formula  symmetry  case  method  average volume per atom [Å^3/atom]  experiment
TaNbW2Mo2  Amm2  -  DFT-PBEsol  16  -
Bi₂Te₃ (bismuth telluride)  R3̄m, rhombohedral  -1.5% biaxial strain in the (0001) plane  DFT (LDA)  33  unstrained Bi2Te3 (R-3m): volume = 33.87 Å³/atom (diffraction)
bismuth ruthenium oxide (BiRuO₃)  R3c, rhombohedral  -0.75% uniaxial strain along [0001]  SevenNet-l3i5 (machine-learned potential)  13  -
InN  Pa-3  -  DFT-PBEsol  14  InN (P63mc): volume = 15.39 Å³/atom (diffraction)